Computed values

Calculations on the yttrium scandium nitride YScN2 [P4/nmm] (2 + 2 superlattice) with GW (G₀W₀@HSE06) yield a calculated bandgap of 1.17 eV. With HISS, we obtain for the Co-Cu-Pd compound Co2Cu3Pd3 [Pmmn] (2 + 2 superlattice) a calculated bandgap of 0.00 eV. With HSE06 hybrid DFT, we obtain for CdZr3 [I4/mmm] a calculated bandgap of 0.00 eV. Calculations on the Ir-Co compound IrCo3 [Imm2] with HSE12s yield a calculated bandgap of 0.00 eV. Calculations on the Au-Ag-In compound Au4AgIn [Cmmm] with HSE12s yield a calculated bandgap of 0.00 eV. Calculations on the Np-Ga compound NpGa2 [P6/mmm] with DFT (PBEsol) yield a calculated bandgap of 0.00 eV. As measured, RuAl (Pm-3m) has a band gap of 0 eV (metallic, no gap). Calculations on B2 RuAl [Pm-3m] with PBEsol+DMFT yield a calculated bandgap of 0.00 eV. With optPBE-vdW, we obtain for the scandium niobium nitride ScNbN2 [P63/mmc] a calculated bandgap of 0.00 eV. In experiments on TiO2 (rutile, P42/mnm), the band gap is 3.0 eV. Calculations on titania [I41/amd] with v2-sregTM yield a calculated bandgap of 3.52 eV. With DFT (PBEsol), we obtain for HfTiSe3 [P21/m] a calculated bandgap of 0.00 eV. With r2SCAN meta-GGA, we obtain for the W-Cr compound WCr5 [Cmmm] a calculated bandgap of 0.00 eV. With DFT (PBEsol), we obtain for HfNbSi2C4 [Pm] (1 + 1 superlattice) a calculated bandgap of 0.00 eV.